DFT results

CaSnN2 (R-3m) / a hybrid's calculation of manganese's light (HSE06 ΔSCF on r2SCAN+U's structure, scaled to measurement) / luminescence energy of divalent manganese: 1.75 eV
ZnBr2 (R-3m) / a hybrid's calculation of manganese's light (HSE06 ΔSCF on r2SCAN+U's structure, scaled to measurement) / luminescence energy of divalent manganese: 1.81 eV
NiAs-type MgS (P63/mmc) / a hybrid's calculation of manganese's light (HSE06 ΔSCF on r2SCAN+U's structure, scaled to measurement) / luminescence energy of divalent manganese: 1.78 eV
LiMgZn2GaO5 (C2) / a hybrid's calculation of manganese's light (HSE06 ΔSCF on r2SCAN+U's structure, scaled to measurement) / luminescence energy of divalent manganese: 2.3 eV
Sr2ZnTaO5F (Pc), ion: Mn2+ / a hybrid's calculation of manganese's light (HSE06 ΔSCF on r2SCAN+U's structure, scaled to measurement) / luminescence energy of divalent manganese: 1.58 eV
CaPb2O2Br2 (Pnma) / a hybrid's calculation of manganese's light (HSE06 ΔSCF on r2SCAN+U's structure, scaled to measurement) / luminescence energy of divalent manganese: 2.03 eV
LiMgZnInO4 (I-4m2) / a hybrid's calculation of manganese's light (HSE06 ΔSCF on r2SCAN+U's structure, scaled to measurement) / luminescence energy of divalent manganese: 1.84 eV